When LuScAs (space group P4/nmm) is calculated with DFT (PBE), the density is 7.63 g/cc, the decomposition energy ΔEd (compound minus competing phases) is 11 meV atom⁻¹, the cohesive energy (E_coh) is 4.72 eV per atom and the total DOS at the Fermi energy is 0.68 per eV per atom.

We ran r2SCANh on K₂GeTeO₆ (space group R3) and found that its magnetic moment is 0.0 μB/atom.

When Be3P2 (space group Ia-3) is calculated with HSE06 hybrid DFT, the calculated band gap Eg is 1.5 eV.

We ran HSE06 hybrid DFT on cesium nickel chloride (space group P6₃/mmc) and found that its V/N is 28 A^3/atom. In experiments on CsNiCl3 (P63/mmc), the volume is 25.93 Å³/atom (100 K, diffraction).

When ThPuTe2 (space group Fm-3m) is calculated with r2SCAN meta-GGA, the E_form is -1.4 eV per atom.

When Na₅FeS₄ (space group I4̄2m) is calculated with r2SCAN meta-GGA, the density is 2.14 g/cc, the decomposition energy ΔEd (compound minus competing phases) is 179 meV atom⁻¹ and the cohesive energy (E_coh) is 3.17 eV per atom.

We ran DFT-LDA on Hf₉Re₃PtSi (space group P6₃/mmc) and found that its E_form is -0.5 eV per atom.

We ran r2SCAN+U on RbGaCrF₄ (space group Cm) and found that its magnetic moment is 0.0 μB/atom.

We ran r2SCAN+U on He₂FeZrF₆ (space group I4/mmm) and found that its calculated minimum direct band gap is 3.19 eV.

When LuTl₃ (space group Pm3̄m) (wavelength: 633, thickness: 10) is calculated with r2SCAN, for the best-conducting or the mean polarisation, the lowest plasmon energy for the electric field along the most conductive direction or averaged over directions is 11.13 eV.

We ran r2SCAN meta-GGA on LiFe5O8 (space group F-43m) and found that its V/N is 10 A^3/atom. In the lab, LiFe5O8 (P4332) shows a volume of 10.28 Å³/atom (diffraction).

We ran DFT (PBE) on CrMn (space group Pm3̄m) and found that its density is 7.93 g/cc, its decomposition energy ΔEd (compound minus competing phases) is 85 meV atom⁻¹, its cohesive energy (E_coh) is 3.93 eV per atom and its total DOS at the Fermi energy is 1.45 per eV per atom.

When (C₄H₄N₂)(Br₂) (space group C2/m) is calculated with r2SCAN+D4, the density is 2.43 g/cc and the decomposition energy ΔEd (compound minus competing phases) is 332 meV atom⁻¹.

We ran HSE06 hybrid DFT on barium sulfite (space group P2₁/m) and found that its calculated band gap Eg is 5.8 eV.

When KVHCl₂ (space group Cmcm) is calculated with r2SCAN+U+rVV10, the maximum on-site magnetic moment is 1.88 μ_B, the Js is 0.00 T and the energy of the lowest non-ferromagnetic order relative to the ferromagnetic state is -209 meV per magnetic atom.

We ran HSE06 hybrid DFT on TlAlGeO₄ (space group P31c) and found that its E_form is -2.0 eV per atom.

When MAB phase Mo₂AlB₂ (space group Cmmm) is calculated with r2SCAN meta-GGA, the shear modulus μ is 146 GPa and the E is 367 GPa.

When NiCrF₆ (space group R3̄) is calculated with r2SCAN+U fit to orders, Monte Carlo, the Curie temperature TC by total-energy mapping is 40 K.

When K2ThIrO6 (space group Fm-3m) is calculated with r2SCAN meta-GGA, the Js is 0.00 T.

When thortveitite-type scandium pyrogermanate is calculated with DFT (PBE), the magnetic moment is 0.0 μB/atom.

We ran r2SCAN meta-GGA on YbMnSb₂ (space group P4/nmm) and found that its E_form is -0.7 eV per atom.

We ran r2SCAN+rVV10 on RaSr₂Bi₂ (space group Pnma) and found that its E_form is -1.1 eV per atom.

When Li4Cu2Se3 (space group I-4m2) is calculated with r2SCANh, the V/N is 17 A^3/atom.

When Ta₃W₂Al₃B (space group P6₃/mcm) is calculated with DFT (PBE), the magnetic moment is 0.0 μB/atom.